With r²SCAN, we obtain for Tc1 W15 (Pm-3m, no. 221) a cell volume per atom of 16 Å^3/atom. With r²SCAN, we obtain for As1 Ga1 O8 Zr2 (I-4, no. 82) a cell volume per atom of 11 Å^3/atom. With r²SCAN, we obtain for Ni6 Y5 (Cmmm, no. 65) a cell volume per atom of 19 Å^3/atom. Calculations on ordered MgHf0.5Ti0.5O3 (R3, no. 146) with r2SCAN+U yield a cell volume per atom of 11 Å^3/atom. Calculations on Hf1 Ir5 Ti2 (Amm2, no. 38) with r²SCAN yield a cell volume per atom of 15 Å^3/atom. Calculations on Al1 Be1 Cu1 O3 (R-3m, no. 166) with r²SCAN yield a cell volume per atom of 9 Å^3/atom. Calculations on N18 O6 Rb2 Zr21 (P-62m, no. 189) with r²SCAN yield a cell volume per atom of 13 Å^3/atom. Calculations on Nb1 Pd1 Ta10 (Cmmm, no. 65) with r²SCAN yield a cell volume per atom of 18 Å^3/atom. With r²SCAN, we obtain for Rh2TaIn (I4/mmm) a cell volume per atom of 16 Å^3/atom. When YFeO3 (Pnma) is measured, the volume is 11.19 Å³/atom (diffraction). Calculations on orthorhombic yttrium orthoferrite with r2SCAN+U yield a cell volume per atom of 11 Å^3/atom. With r²SCAN, we obtain for Ti2O (dititanium oxide) (Fd-3m, no. 227) a cell volume per atom of 12 Å^3/atom. With r²SCAN, we obtain for C2 N2 Ta2 Zr3 (P-3m1, no. 164) a cell volume per atom of 13 Å^3/atom.